optPBE-vdW predicts that B$_2$NAs (space group P$\bar{4}$m2, No. 115) (-0.8% strain applied along the [001] axis) (remark: doubtful: the gap is so narrow that the bands may be crossed or inverted) has a calculated bandgap of 0.11 eV.

HSE06 gives PtLiZn (space group I4mm, No. 107) (at the lattice parameters of PtAuZn) a density of states within about 0.2 eV of the Fermi energy of 0.225 states/eV per atom and a Fermi-surface average of v$_F$ of 9.863 10⁵ m/s.

r²SCAN predicts that Sc2ZnAl (space group P4/mmm) (+3% biaxial strain in the (110) plane, other dimensions held) has a lowest optical phonon frequency at Γ (imaginary shown as negative) of 139.5 1/cm.

PBEsol predicts that Sn$_3$NO$_4$F$_3$ (space group R3, No. 146) has a lowest optical phonon frequency at Γ (imaginary shown as negative) of 46.10 1/cm.

PET-OMat-S (machine-learned potential) gives KRbMg$_2$P$_2$ (space group P4mm, No. 99) a volume of 26.5 Å3/atom.

rMS-RPBEl predicts that Ti4TaCo3 (space group P4/mmm) has a density of states within about 0.2 eV of the Fermi energy of 1.008 states/eV per atom.

LDA predicts that Lu$_2$SiO$_5$ (space group I4$_1$/amd, No. 141) has a calculated direct gap E$_g$,dir of 2.974 eV. Experiment gives Lu2SiO5 (C2/c) an optical gap of 6.6 eV (8 K).

r2SCAN+SOC gives TiRhPtAu (space group Pmmm) (on the lattice of ZrRhPtAu) a Fermi-surface average of v$_F$ of 2.427 10⁵ m/s.

r²SCAN gives CaPtPb$_2$O$_6$ (space group Cmmm, No. 65) (uniaxially strained by +4.5% along [100], zero transverse strain) an average nearest-neighbor distance of 2.136 Å, a shortest Pt nearest-neighbour distance of 2.009 Å and a maximum first-shell Pt–neighbour separation r$_{max}$ of 2.009 Å.

HSE06 gives W2NiAl3 (space group R-3m) a density of states within about 0.4 eV of the Fermi energy of 0.278 states/eV per atom.

SevenNet-0 (machine-learned potential) predicts that stannite-type Cu$_2$ZnSiSe$_4$ has a formation energy per atom of -0.41 eV per atom.

Stillinger-Weber (force field) predicts that Zn5Se4Te (space group R3m) has a lowest optical phonon frequency at Γ (imaginary shown as negative) of 39.86 1/cm.

PBEsol predicts that AuBiO$_4$ (space group I$\bar{4}$, No. 82) (remark: without LO-TO splitting) has a highest phonon wavenumber at q = 0 (without LO–TO splitting) of 576 1/cm.

r2SCAN+D3(BJ) predicts that Hf$_2$TaSe$_4$Te$_2$ (space group C2/m, No. 12) (remark: doubtful) has a density of states within about 0.2 eV of the Fermi energy of 0.339 states/eV per atom.

LDA gives BaSrCa$_2$P$_2$O (space group I4mm, No. 107) a calculated direct gap E$_g$,dir of 0.541 eV.

r²SCAN predicts that HfTa2C2 (space group Immm) has a density of states within about 0.2 eV of the Fermi energy of 0.285 states/eV per atom.

optB88-vdW predicts that GeSi$_{11}$C$_2$ (space group R3m, No. 160) has a calculated bandgap of 0.00 eV.

HSE06 predicts that SrTa$_2$Pt$_2$ (space group I4/mmm, No. 139) (remark: doubtful: it includes the strain energy of another functional's geometry) has a formation energy per atom of -0.40 eV per atom.

PET-OMAD-S (machine-learned potential) gives V$_2$MoN$_3$ (space group R32, No. 155) an aggregate shear-wave velocity V$_S$ of 5.481 km s⁻¹ and a θ$_D$ from elastic constants of 872.1 K.

rVV10 predicts that ZrTiSe$_3$Te (space group P3m1, No. 156) has a formation energy per atom of -1.09 eV per atom.

r2SCAN-L gives Hf$_4$InGaC$_2$ (space group P$\bar{6}$m2, No. 187) a volume of 16.9 Å3/atom.

PBEsol predicts that CsRb2MgBr5 (space group Immm) (+0.75% biaxial strain in the (100) plane) (remark: without LO-TO splitting) has a highest phonon wavenumber at q = 0 (without LO–TO splitting) of 247 1/cm.

PET-OMAD-S (machine-learned potential) gives MgHgZnS$_3$ (space group Cm, No. 8) a formation energy per atom of -0.80 eV per atom.

PBEsol predicts that TiNiPd$_2$ (space group P4/mmm, No. 123) has a density of states within about 0.4 eV of the Fermi energy of 0.814 states/eV per atom, a highest Γ-point phonon frequency of the simulation cell of 263.0 1/cm and a ΔE$_{mix}$ vs. Pm$\bar{3}$m TiNi$_3$ and Pm$\bar{3}$m TiPd$_3$ of 31.62 meV atom⁻¹.